First-principles data

compound; symmetry; observed; method; V/N [Å³ per atom]
Zr2TiAs2; P4/mbm; -; DFT-r2SCAN; 18
GdSn3; Pm-3m; volume = 25.46 Å³/atom (diffraction); DFT-r2SCAN; 26
TlSc3N2; P63/mmc; -; DFT-r2SCAN; 15
Y2Ga3Si; Pmm2; -; DFT-r2SCAN; 20
LiRuF6; R-3; -; DFT-r2SCAN; 12
MgC20N2F28; P-1; volume = 11.85 Å³/atom (100 K, diffraction); r2SCAN+rVV10; 11
C5H6O3; P212121; volume = 9.58 Å³/atom (240 K, diffraction); r2SCAN+rVV10; 9
La2Pd3CuAl4; P-4m2; -; DFT-r2SCAN; 20
ScFe2Si2; I4/mmm; ScFe2Si2 (Pbcm): volume = 13.44 Å³/atom (diffraction); DFT-r2SCAN; 14
CaMg2In4; I4/mmm; -; DFT-r2SCAN; 25
Ni5FeO4(BO3)2; Pmc21; -; r2SCAN+U; 9
Sr6Br7Cl5; Amm2; -; r2SCAN+rVV10; 36
CaAu11In; C2/m; -; DFT-r2SCAN; 19
ScZr4Cu; P4/mmm; -; DFT-r2SCAN; 22
RaPb4Se5; Immm; -; r2SCAN+rVV10; 31
Li2BaGeTe3S; Cm; -; r2SCAN+rVV10; 29